Simulation summary

Task: estimate the PBEsol result for Au2SnIn (space group Fm-3m).
Answer: elastic stiffness coefficient c13 87.83 GPa, elastic stiffness coefficient c33 87.79 GPa, elastic stiffness coefficient c44 -3.14 GPa, unscreened plasma energy in the basal plane 9.429 eV, c-axis unscreened plasma energy 9.423 eV and resistivity–mean free path product in the basal plane 7.271 10⁻¹⁶ Ω m²

Task: estimate the PET-OMat-S (machine-learned potential) result for TaCoCu4 (space group F-43m).
Answer: aggregate compressional wave velocity V_P 5.010 km s⁻¹, speed of sound (shear waves, polycrystal) 2.555 km s⁻¹ and θ_D^el 367.0 K

Q: What does optB88-vdW give for CrMn2Pt (space group P4/mmm) (remark: doubtful)?
A: The E_f is -0.2 eV/atom.

Q: What does SCAN give for AgCuTlInTe4 (space group I-4) (remark: doubtful: it includes the strain energy of another functional's geometry)?
A: The E_f is -0.2 eV/atom.

Task: estimate the PBEsol result for GaAlO3 (space group R-3) (remark: without LO-TO splitting).
Answer: ω_max(Γ) 703 cm-1

Q: What does rVV10 give for HgF (space group I4/mmm) (at 2 GPa) (remark: without LO-TO splitting)?
A: The ω_max(Γ) is 312 cm-1.

Task: estimate the PBEsol result for InWN3 (space group P21/m) (remark: doubtful).
Answer: effective mass of electrons 0.93 m₀

Q: What does HSE06 give for MgHgSnPbP4 (space group I-4)?
A: The volume is 26 Å³ per atom.

Q: What does r2SCAN give for SrCuAsF (space group P4/nmm) (+1.12% shear strain between [100] and [001])?
A: The minimum optical phonon frequency ω_min at the Γ point (imaginary modes negative) is 63.47 cm-1.

Q: What does r2SCAN+SOC give for Ag4Br3I (space group Pm-3m)?
A: The E_f is -0.5 eV/atom.

Task: estimate the r2SCAN result for LaCuO2 (space group P63/mmc) (under biaxial strain of +1% in the (0001) plane).
Answer: (0001) out-of-plane strain -0.742 %

Q: What does PBEsol give for ordered Sc0.5In0.5N (space group I41/amd)?
A: The hole effective mass m_h* harmonically averaged over directions is 0.561 m₀, the shear modulus (VRH average) is 114.4 GPa, the Young's modulus E in the Hill approximation is 286.9 GPa, the elastic stiffness coefficient c11 is 309.9 GPa and the elastic stiffness coefficient c12 is 125.2 GPa.

Task: estimate the HSE12s result for ZnSnAs2 (space group P-4m2).
Answer: volume 25 Å³ per atom
When ZnSnAs2 (I-42d) is measured, the volume is 25.04 Å³/atom (diffraction).

Q: What does PET-OMat-S (machine-learned potential) give for HfVGe2 (space group Imm2)?
A: The bulk modulus K is 114 GPa.

Q: What does PBEsol give for SrTbZn2Ga2 (space group P-3m1)?
A: The volume is 22 Å³ per atom.

Q: What does LDA give for SrCdSi (space group P63/mmc)?
A: The mean density of states in a window of roughly ±0.2 eV centred on E_F is 0.242 states/eV per atom.